Calculated properties

triclinic GeV<sub>2</sub>S<sub>5</sub> (No. 2) by r²SCAN+rVV10 (remark: the magnetic order is undecided) => largest site-resolved magnetic moment 1.05 μB, μ<sub>0M</sub> 0.15 T, magnitude of the spin polarization at the Fermi level 20 %, energetic preference for ferromagnetism over the lowest-lying alternative ordering 0.0 meV per magnetic atom
cubic LiCuMn<sub>3</sub>Se<sub>4</sub> (No. 215) by HSE => largest site-resolved magnetic moment 4.40 μB, μ<sub>0M</sub> 0.00 T, energetic preference for ferromagnetism over the lowest-lying alternative ordering -65 meV per magnetic atom
tetragonal Sc<sub>3</sub>TiMnP<sub>5</sub> (No. 129) by r²SCAN+rVV10 (remark: the magnetic order is undecided) => largest site-resolved magnetic moment 3.93 μB, μ<sub>0M</sub> 0.25 T, magnitude of the spin polarization at the Fermi level 39 %, energetic preference for ferromagnetism over the lowest-lying alternative ordering 1 meV per magnetic atom
hexagonal Ta<sub>2</sub>FeAl<sub>3</sub> (No. 194) by r²SCAN => largest site-resolved magnetic moment 2.19 μB, μ<sub>0M</sub> 0.00 T, magnitude of the spin polarization at the Fermi level 0.00 %, energetic preference for ferromagnetism over the lowest-lying alternative ordering -46 meV per magnetic atom
orthorhombic RuCa2SbO7 (No. 74) by HSE => largest site-resolved magnetic moment 1.64 μB, μ<sub>0M</sub> 0.00 T, energetic preference for ferromagnetism over the lowest-lying alternative ordering -18 meV per magnetic atom
trigonal SrMnWO<sub>6</sub> (No. 149) by r²SCAN+U (remark: the magnetic order is undecided) => largest site-resolved magnetic moment 2.63 μB, μ<sub>0M</sub> 0.29 T, energetic preference for ferromagnetism over the lowest-lying alternative ordering 0.0 meV per magnetic atom
Cu3WO6 (R-3) by r²SCAN+U => largest site-resolved magnetic moment 0.64 μB, μ<sub>0M</sub> 0.00 T, energetic preference for ferromagnetism over the lowest-lying alternative ordering -9 meV per magnetic atom
monoclinic Mn<sub>2</sub>InCrS<sub>6</sub> (No. 15) by r²SCAN+rVV10 (remark: the magnetic order is undecided) => largest site-resolved magnetic moment 4.01 μB, μ<sub>0M</sub> 0.65 T, magnitude of the spin polarization at the Fermi level 100 %, energetic preference for ferromagnetism over the lowest-lying alternative ordering 1.4 meV per magnetic atom
tetragonal MnSn<sub>2</sub> (No. 140) by r²SCAN => largest site-resolved magnetic moment 3.58 μB, μ<sub>0M</sub> 0.00 T, magnitude of the spin polarization at the Fermi level 0.00 %, energetic preference for ferromagnetism over the lowest-lying alternative ordering -78 meV per magnetic atom [expt.: ordered moment 2.33 μB (for Mn, neutron diffraction)]
PuNi3-type ThFe<sub>3</sub> by r²SCAN => largest site-resolved magnetic moment 2.75 μB, μ<sub>0M</sub> 1.16 T, magnitude of the spin polarization at the Fermi level 45 %, energetic preference for ferromagnetism over the lowest-lying alternative ordering 20 meV per magnetic atom [expt.: saturation moment per atom 1.03 μB (PuNi3 type, 0 K)]
hexagonal CoGa<sub>2</sub>VTe<sub>6</sub> (No. 194) by r²SCAN+rVV10 (remark: the magnetic order is undecided) => largest site-resolved magnetic moment 1.84 μB, μ<sub>0M</sub> 0.00 T, magnitude of the spin polarization at the Fermi level 0.00 %, energetic preference for ferromagnetism over the lowest-lying alternative ordering 0.0 meV per magnetic atom
monoclinic LaCo<sub>2</sub>F<sub>7</sub> (No. 4) by r²SCAN+U => largest site-resolved magnetic moment 2.65 μB, μ<sub>0M</sub> 0.00 T, energetic preference for ferromagnetism over the lowest-lying alternative ordering -8 meV per magnetic atom
Co2In2ZrTeO10 (P21/c) by r²SCAN+U+rVV10 (remark: the magnetic order is undecided) => largest site-resolved magnetic moment 2.58 μB, μ<sub>0M</sub> 0.00 T, energetic preference for ferromagnetism over the lowest-lying alternative ordering -3.2 meV per magnetic atom
tetragonal TlTi<sub>2</sub>O<sub>2</sub> (No. 139) by r²SCAN => largest site-resolved magnetic moment 0.47 μB, μ<sub>0M</sub> 0.00 T, magnitude of the spin polarization at the Fermi level 0.00 %, energetic preference for ferromagnetism over the lowest-lying alternative ordering -10.2 meV per magnetic atom
monoclinic Mn<sub>5</sub>PtAs<sub>2</sub> (No. 11) by r²SCAN+rVV10 => largest site-resolved magnetic moment 3.87 μB, μ<sub>0M</sub> 0.00 T, magnitude of the spin polarization at the Fermi level 0.00 %, energetic preference for ferromagnetism over the lowest-lying alternative ordering -84 meV per magnetic atom
hexagonal Ca<sub>3</sub>NbO<sub>5</sub> (No. 194) by r²SCAN (remark: the magnetic order is undecided) => largest site-resolved magnetic moment 0.40 μB, μ<sub>0M</sub> 0.00 T, magnitude of the spin polarization at the Fermi level 0.00 %, energetic preference for ferromagnetism over the lowest-lying alternative ordering -2 meV per magnetic atom
tetragonal Nb<sub>2</sub>CoC<sub>2</sub> (No. 139) by r²SCAN (remark: the magnetic order is undecided) => largest site-resolved magnetic moment 1.23 μB, μ<sub>0M</sub> 0.00 T, magnitude of the spin polarization at the Fermi level 0.00 %, energetic preference for ferromagnetism over the lowest-lying alternative ordering -2.5 meV per magnetic atom
CuMgAuO2 (Pmm2) by r²SCAN (remark: the magnetic order is undecided) => largest site-resolved magnetic moment 0.60 μB, μ<sub>0M</sub> 0.01 T, magnitude of the spin polarization at the Fermi level 5 %
rhombohedral NaBaTi<sub>4</sub>VTcO<sub>14</sub> (No. 146) by r²SCAN+U => largest site-resolved magnetic moment 1.43 μB, μ<sub>0M</sub> 0.00 T, energetic preference for ferromagnetism over the lowest-lying alternative ordering -117.4 meV per magnetic atom
trigonal In<sub>3</sub>NbS<sub>6</sub> (No. 156) by r²SCAN+rVV10 (remark: the magnetic order is undecided) => largest site-resolved magnetic moment 0.41 μB, μ<sub>0M</sub> 0.03 T, magnitude of the spin polarization at the Fermi level 78 %, energetic preference for ferromagnetism over the lowest-lying alternative ordering 0.0 meV per magnetic atom
tetragonal Sc<sub>2</sub>Ta<sub>2</sub>N (No. 129) by r²SCAN => largest site-resolved magnetic moment 0.64 μB, magnitude of the spin polarization at the Fermi level 1 %
trigonal AgTaSb<sub>2</sub>Te<sub>6</sub> (No. 147) by r²SCAN+rVV10 (remark: the magnetic order is undecided) => largest site-resolved magnetic moment 0.34 μB, μ<sub>0M</sub> 0.00 T, magnitude of the spin polarization at the Fermi level 0.00 %, energetic preference for ferromagnetism over the lowest-lying alternative ordering -3 meV per magnetic atom
monoclinic BaCo<sub>2</sub>NbN<sub>3</sub> (No. 14) by r²SCAN => largest site-resolved magnetic moment 1.44 μB, μ<sub>0M</sub> 0.00 T, magnitude of the spin polarization at the Fermi level 0.00 %, energetic preference for ferromagnetism over the lowest-lying alternative ordering -24 meV per magnetic atom
monoclinic CuRuO<sub>5</sub> (No. 14) by r²SCAN+rVV10 => largest site-resolved magnetic moment 0.25 μB, μ<sub>0M</sub> 0.00 T, energetic preference for ferromagnetism over the lowest-lying alternative ordering -7 meV per magnetic atom